Computed values

Pt5Cu7 (Cm) by EAM (force field) -> bulk modulus K 166 GPa
YAlTa2O8 (I-4, no. 82) by DFT-PBEsol (remark: doubtful) -> orientationally averaged effective hole mass (harmonic average) 1.660 mₑ
KTlAu2I4 (I222), -1.2% biaxial strain in the (010) plane by DFT-HSE06 -> effective mass of electrons 0.76 mₑ
MgMnF6 (Fm-3m, no. 225), parallel magnetic moments by HSE12 -> net spin moment 0.4 μB/atom
europium diselenide (P4/nmm, no. 129), in the LaSe2 lattice by WC -> net spin moment 2.1 μB/atom; vs expt.: unstrained EuSe2 (tetragonal, I4/mcm): saturation moment per atom = 2.333 μB (single crystal, in a saturating field, 2 K, isothermal magnetisation)
LaTiP2 (R-3m, no. 166) by LDA (VWN) -> density of electronic states g(E) within roughly 0.2 eV on either side of the Fermi level 0.584 states/eV per atom, average band velocity magnitude at E_F 3.890 10⁵ m/s
KLaBr4 (P4/mmm, no. 123) by LAK -> theoretical band gap 3.2 eV
Fe3Co3Ni (I4mm, no. 107), biaxial ε_∥ = +2.4%, (110) plane by DFT-HSE06 -> net spin moment 2.2 μB/atom
Mo2GaC (R-3m, no. 166) by DFT-PBEsol -> density of electronic states g(E) within roughly 0.2 eV on either side of the Fermi level 0.978 states/eV per atom, average band velocity magnitude at E_F 3.584 10⁵ m/s
ScCuPb (P6_3mc, no. 186) by DFT-HSE06 -> theoretical band gap 0.0 eV
La2NiP (Pnma, no. 62) by HSE12 -> density of electronic states g(E) within roughly 0.4 eV on either side of the Fermi level 0.481 states/eV per atom
sulfur (P3_221, no. 154) by GLLB-SC -> theoretical lowest direct band-gap energy E_dir 3.928 eV
LaMnTiGe2 (I-4m2, no. 119) by MACE-MPA-0 (machine-learned potential) -> volume 20 Å^3/atom
ZrMn6GaPb5 (P-6m2, no. 187), in the ZrMn6GaGe5 lattice by DFT-HSE06 -> net spin moment 1.7 μB/atom
Lu2GeSe (R-3m) by DFT-PBEsol -> lowest zone-center optical phonon frequency (negative if imaginary) 96.09 1/cm
Ti3Co5Al2 (P4/mmm, no. 123) by PET-OMat-S (machine-learned potential) -> bulk modulus K 163 GPa